DFT results

HSE06 run on BaAgNbS4 (P21/m) finished: computed Eg = 2.63 eV
HSE06 run on ordered Ta0.5Nb0.5Te2 (P-6m2) finished: computed Eg = 0.00 eV
HSE06 run on AgScSe3Sr (C2/m) finished: computed Eg = 1.18 eV
HSE06 run on CaCu3O4 (Cmmm) finished: computed Eg = 2.89 eV
HSE06 run on Cs4H2S (I-42d) finished: computed Eg = 3.61 eV
HSE06 run on Cs2PaU2S6 (C2/m) finished: computed Eg = 0.85 eV
HSE06 run on CsO6ScSe2 (Pnma) finished: computed Eg = 5.86 eV; vs experiment: optical gap = 5.2 eV (298 K, UV-vis diffuse reflectance)
HSE06 run on Bi2OS2 (P4/nmm) finished: computed Eg = 1.28 eV; vs experiment: band gap = 0.99 eV (tetragonal layered, CeOBiS2 type, powder, diffuse reflectance)
HSE06 run on Br7Na3Tc (Cm) finished: computed Eg = 2.30 eV
r2SCAN run on Bi5K3O24P6 (C2/c) finished: computed Eg = 4.74 eV
HSE06 run on InIr2O6 (P21/m) finished: computed Eg = 0.63 eV
r2SCAN run on LaY2In2 (Cmcm) finished: computed Eg = 0.00 eV
HSE06 run on Ba4Bi3O12Y (Im-3m) finished: computed Eg = 0.00 eV
HSE06 run on Na2SrCeO4 (P2/m) finished: computed Eg = 4.11 eV
HSE06 run on LiO4RhTi (Imma) finished: computed Eg = 2.76 eV
r2SCAN+rVV10 run on RbKMg2Sb2 (P4mm) finished: computed Eg = 1.60 eV
GW (G0W0 from r2SCAN) run on BaB2S6 (Cmce) finished: computed Eg = 4.27 eV
HSE06 run on CeN3P (Cmcm) finished: computed Eg = 2.47 eV
HSE06 run on Na2HAsO4 (P21) finished: computed Eg = 5.66 eV
HSE06 run on K2LiInAs2 (Cmce) finished: computed Eg = 1.42 eV
HSE06 run on GeO6Pr2Zn (R-3) (remark: 4f levels left out) finished: computed Eg = 5.32 eV
HSE06 run on C20H6F10N2 (P-1) finished: computed Eg = 2.53 eV
HSE06 run on In6Te7 (P21/m) finished: computed Eg = 0.00 eV
r2SCAN run on Mg4Rh (I4/m) finished: computed Eg = 0.00 eV